DFT results

Calculations on intermetallic CoPt2Ni2 [Imm2] with DFT-LDA yield a magnetic moment of 0.7 μB per atom. With r2SCAN meta-GGA, we obtain for Ca2FeNbO6 [P4/mmm] a magnetic moment of 0.4 μB per atom. Calculations on CuSc2S3Se [P-6m2] (+1.5% uniaxial strain along [11-20]) with DFT-LDA yield a magnetic moment of 0.1 μB per atom. Calculations on Cu2Co3 [P-3m1] (on the lattice of Cu2Al3) with DFT (PBE) yield a magnetic moment of 1.1 μB per atom. With DFT-LDA, we obtain for intermetallic MnCo3 [C2/m] (remark: doubtful: the run may have ended in a false, metastable or unconverged electronic or spin state) a magnetic moment of 0.0 μB per atom. When Co0.75Mn0.25 (alloy, Fm-3m) is measured, the saturation moment per atom is 0.5 μB (magnetisation). Calculations on MnCsAsO4 [Pnma] with r2SCAN meta-GGA yield a magnetic moment of 0.0 μB per atom. Calculations on ZnCoOS [P3m1] (-1.2% biaxial strain in the (0001) plane) with DFT (PBEsol) yield a magnetic moment of 0.7 μB per atom. With LDA (VWN), we obtain for MoVS4 (molybdenum vanadium sulfide) [P-6m2] (+1% biaxial strain in the (0001) plane) a magnetic moment of 0.0 μB per atom.